Calculated properties

Task: estimate the PET-OMAD-S (machine-learned potential) result for MoW₂ [No. 139].
Answer: shear modulus (VRH average) 111.8 GPa, E_Hill 296.6 GPa, C11 439.8 GPa, C12 207.4 GPa, C13 206.3 GPa and C33 441.2 GPa

Q: What does PET-OMAD-S (machine-learned potential) give for W₄Ti [No. 166]?
A: The shear modulus (VRH average) is 92.84 GPa, the E_Hill is 247.8 GPa, the C11 is 373.7 GPa, the C12 is 191.2 GPa, the C13 is 185.3 GPa and the C33 is 377.5 GPa.

Task: estimate the DFT (PBEsol) result for magnesite (MgCO3) [R-3c].
Answer: shear modulus (VRH average) 67.32 GPa, E_Hill 168.7 GPa, C11 257.6 GPa, C12 76.63 GPa, C13 60.98 GPa and C33 150.3 GPa
In the lab, MgCO3 (R-3c) shows a shear modulus of 68 GPa (magnesite, single crystal, 298 K, isotropic average), a Young's modulus of 169.7 GPa (magnesite), a C11 of 262 GPa (Brillouin scattering), a C12 of 75.6 GPa (magnesite), a C13 of 58.8 GPa (magnesite, 298 K) and a C33 of 156 GPa (ultrasonic).

Q: What does PET-OMat-S+D3(BJ) (machine-learned potential) give for InAl₂SbAs₂ [No. 119]?
A: The shear modulus (VRH average) is 29.93 GPa, the E_Hill is 76.98 GPa, the C11 is 107.3 GPa, the C12 is 26.40 GPa, the C13 is 46.84 GPa and the C33 is 85.45 GPa.

Task: estimate the PET-OMAD-S (machine-learned potential) result for cubic Laves phase SrPd₂.
Answer: shear modulus (VRH average) 35.16 GPa, E_Hill 93.37 GPa, C11 125.1 GPa, C12 73.01 GPa, C44 43.00 GPa and ν_VRH 0.328

Task: estimate the PBE+D3(BJ) result for cubic BaCl2 [Fm-3m].
Answer: shear modulus (VRH average) 12.33 GPa, E_Hill 32.75 GPa, C11 54.27 GPa, C12 20.53 GPa and C44 9.97 GPa

Q: What does PET-MAD-S 1.6 (machine-learned potential) give for Ga2AlNAs2 [I-4m2]?
A: The shear modulus (VRH average) is 51.82 GPa, the E_Hill is 130.7 GPa, the C11 is 170.8 GPa, the C12 is 39.06 GPa, the C13 is 65.13 GPa and the C33 is 141.4 GPa.

Task: estimate the DFT (PBEsol) result for ScInN₂ [No. 156] (+3.6% biaxial strain in the (0001) plane).
Answer: shear modulus (VRH average) 55.49 GPa, E_Hill 149.2 GPa, C11 255.3 GPa, C12 192.2 GPa and C13 111.1 GPa

Task: estimate the DFT (PBEsol) result for MgCd₃Te₄ [No. 8].
Answer: shear modulus (VRH average) 12.80 GPa, E_Hill 34.70 GPa, highest zone-center phonon frequency of the computed cell 252.0 1/cm, formation energy referenced to the P63mc phases of CdTe and MgTe 1.977 meV atom⁻¹, ν_VRH 0.355 and polycrystalline longitudinal sound velocity 3.273 km/s

Task: estimate the PET-OMAD-S (machine-learned potential) result for TiAl₂ [No. 225].
Answer: shear modulus (VRH average) 13.87 GPa, E_Hill 38.94 GPa, C11 81.19 GPa, C12 60.99 GPa, C44 17.14 GPa and ν_VRH 0.404

Task: estimate the PET-OMAD-S (machine-learned potential) result for RuCuNb₂ [No. 123].
Answer: shear modulus (VRH average) 44.35 GPa, E_Hill 123.1 GPa, C11 250.6 GPa, C12 145.9 GPa, C13 170.5 GPa and C33 189.1 GPa

Task: estimate the MACE-MPA-0 (machine-learned potential) result for V₂TaNbC₄ [No. 123].
Answer: shear modulus (VRH average) 182.9 GPa, E_Hill 460.1 GPa, C11 551.5 GPa, C12 262.4 GPa, C13 139.1 GPa and C33 668.4 GPa

Task: estimate the DFT (PBEsol) result for GaB2P3 [P3m1].
Answer: shear modulus (VRH average) 85.88 GPa, E_Hill 209.1 GPa, C11 227.8 GPa, C12 55.55 GPa, C13 60.29 GPa and C33 314.7 GPa

Task: estimate the PET-OMAD-S (machine-learned potential) result for HfNbB4 [Pmmm].
Answer: shear modulus (VRH average) 201.7 GPa, E_Hill 476.2 GPa, highest zone-center phonon frequency of the computed cell 782.4 1/cm, formation energy referenced to the P6/mmm phases of HfB₂ and NbB₂ -13.29 meV atom⁻¹, ν_VRH 0.180 and polycrystalline longitudinal sound velocity 7.465 km/s
Experiment gives Nb0.5Hf0.5B2 (alloy, P6/mmm) a Young's modulus of 586 GPa (97.4% dense, micro-indentation at 3 N).

Task: estimate the PET-OMAD-S (machine-learned potential) result for AlBP₂ [No. 160].
Answer: shear modulus (VRH average) 63.34 GPa, E_Hill 158.0 GPa, C11 174.3 GPa, C12 57.40 GPa, C13 54.85 GPa and C33 271.4 GPa

Q: What does PET-OMAD-S (machine-learned potential) give for CsCl-type LiHg [Pm-3m]?
A: The shear modulus (VRH average) is 16.74 GPa, the E_Hill is 43.76 GPa, the C11 is 45.55 GPa, the C12 is 33.97 GPa, the C44 is 32.85 GPa and the ν_VRH is 0.307.

Q: What does SevenNet-0 (machine-learned potential) give for NbVCN [P3m1]?
A: The shear modulus (VRH average) is 103.0 GPa, the E_Hill is 273.9 GPa, the C11 is 402.9 GPa, the C12 is 193.7 GPa, the C13 is 154.8 GPa and the C33 is 619.5 GPa.

Task: estimate the PET-OMAD-S (machine-learned potential) result for half-Heusler HfPdSn [F-43m].
Answer: shear modulus (VRH average) 52.03 GPa, E_Hill 138.4 GPa, C11 194.1 GPa, C12 106.4 GPa, C44 58.32 GPa and ν_VRH 0.330

Task: estimate the PET-OMAD-S (machine-learned potential) result for CaPbSe₂ [No. 123].
Answer: shear modulus (VRH average) 26.07 GPa, E_Hill 66.17 GPa, highest zone-center phonon frequency of the computed cell 155.7 1/cm, formation energy referenced to the Fm3̄m phases of CaSe and PbSe 11.81 meV atom⁻¹, ν_VRH 0.269 and polycrystalline longitudinal sound velocity 3.644 km/s

Q: What does PET-OMAD-S (machine-learned potential) give for TaNb₂B₆ [No. 166]?
A: The shear modulus (VRH average) is 186.3 GPa, the E_Hill is 450.5 GPa, the highest zone-center phonon frequency of the computed cell is 778.0 1/cm, the formation energy referenced to the P6/mmm phases of TaB₂ and NbB₂ is -4.716 meV atom⁻¹, the ν_VRH is 0.209 and the polycrystalline longitudinal sound velocity is 7.601 km/s.

Task: estimate the DFT (PBE) result for cubic perovskite KMgH₃.
Answer: shear modulus (VRH average) 31.69 GPa, E_Hill 73.13 GPa, C11 67.20 GPa, C12 19.20 GPa and C44 38.17 GPa

Q: What does DFT (PBEsol) give for zinc-blende HgSe (at 8 GPa)?
A: The shear modulus (VRH average) is 7.22 GPa, the E_Hill is 21.09 GPa, the C11 is 92.93 GPa, the C12 is 87.04 GPa, the C44 is 12.95 GPa and the ν_VRH is 0.461.
Experiment gives HgSe (F-43m) at ambient pressure a shear modulus of 14.8 GPa (isotropic average of measured elastic constants), a C12 of 44 GPa (300 K) and a Poisson's ratio of 0.361 (isotropic average of measured elastic constants). Experiment gives HgSe (cubic, F-43m) at ambient pressure a C44 of 22 GPa. Experiment gives HgSe (zinc blende, F-43m) at ambient pressure a C11 of 62.2 GPa (292 K, ultrasound).

Q: What does DFT-LDA give for CaCN₂ [No. 166]?
A: The shear modulus (VRH average) is 16.59 GPa, the E_Hill is 46.70 GPa, the C11 is 112.4 GPa, the C12 is 44.88 GPa and the C13 is 65.87 GPa.

Task: estimate the DFT (PBEsol) result for zinc-blende InP (+2% biaxial strain in the (110) plane).
Answer: shear modulus (VRH average) 31.74 GPa, E_Hill 80.63 GPa, energy relative to the unstrained structure 8.030 meV atom⁻¹, avg. in-plane stress (+ = tension) 2.491 GPa and ν_VRH 0.270
In experiments on unstrained InP (F-43m), the Young's modulus is 89 GPa and the Poisson's ratio is 0.292 (isotropic average of measured elastic constants). In experiments on unstrained InP (zincblende, F-43m), the shear modulus is 36.5 GPa (isotropic polycrystal average).

Task: estimate the MACE-MPA-0 (machine-learned potential) result for AlTiCN [R3m].
Answer: shear modulus (VRH average) 112.9 GPa, E_Hill 289.7 GPa, C11 427.9 GPa, C12 148.4 GPa, C13 84.20 GPa and C33 512.2 GPa

Q: What does DFT-LDA give for NaCl-type SnSe?
A: The shear modulus (VRH average) is 34.49 GPa, the E_Hill is 86.86 GPa, the C11 is 158.1 GPa, the C12 is 11.20 GPa, the C44 is 19.66 GPa and the ν_VRH is 0.259.
As measured, SnSe (Pnma) has a shear modulus of 9.7 GPa (ultrasonic pulse echo) and a Young's modulus of 26.4 GPa (ultrasonic pulse echo). As measured, SnSe (α, Pnma) has a Poisson's ratio of 0.22.

Task: estimate the MACE-MPA-0 (machine-learned potential) result for Ta₂WN₃ [No. 189].
Answer: shear modulus (VRH average) 76.43 GPa, E_Hill 213.8 GPa, C11 463.3 GPa, C12 365.7 GPa, C13 255.4 GPa and C33 498.4 GPa

Q: What does DFT (PBEsol) give for NaO4Re [I41/a]?
A: The shear modulus (VRH average) is 13.51 GPa, the E_Hill is 35.05 GPa, the C11 is 50.03 GPa, the C12 is 11.63 GPa and the C13 is 21.47 GPa.

Q: What does DFT (PBEsol) give for SrAs₂O₆ [No. 162]?
A: The shear modulus (VRH average) is 61.84 GPa, the E_Hill is 158.4 GPa, the C11 is 277.6 GPa, the C12 is 109.4 GPa and the C13 is 57.63 GPa.

Q: What does PET-OMAD-S (machine-learned potential) give for zinc-blende InAs [F-43m]?
A: The shear modulus (VRH average) is 26.30 GPa, the E_Hill is 67.92 GPa, the C11 is 76.65 GPa, the C12 is 43.02 GPa, the C44 is 35.49 GPa and the ν_VRH is 0.291.
Experiment gives it a shear modulus of 28 GPa, a Young's modulus of 74 GPa, a C11 of 83.4 GPa (cubic, single crystal, 298 K), a C12 of 45.3 GPa (cubic, 298 K), a C44 of 39.6 GPa and a Poisson's ratio of 0.28 (polycrystal).

Task: estimate the DFT (PBEsol) result for vacancy-ordered double perovskite Rb₂PtCl₆ (on the lattice of Cs2PtCl6).
Answer: shear modulus (VRH average) 5.06 GPa, E_Hill 12.21 GPa, C11 13.34 GPa, C12 3.71 GPa and C44 5.23 GPa

Q: What does DFT (PBEsol) give for rock-salt PbTe [No. 225]?
A: The shear modulus (VRH average) is 27.25 GPa, the E_Hill is 67.98 GPa, the C11 is 125.6 GPa, the C12 is 4.54 GPa, the C44 is 14.91 GPa and the highest zone-center phonon frequency of the computed cell is 80.57 1/cm.
Experiment gives it a shear modulus of 21.1 GPa (rock salt, ultrasonic sound velocity), a Young's modulus of 56 GPa (cubic, polycrystal, 293 K), a C11 of 105.3 GPa (altaite, 298 K), a C12 of 7.64 GPa (altaite, 298 K) and a C44 of 13.43 GPa (altaite, 298 K).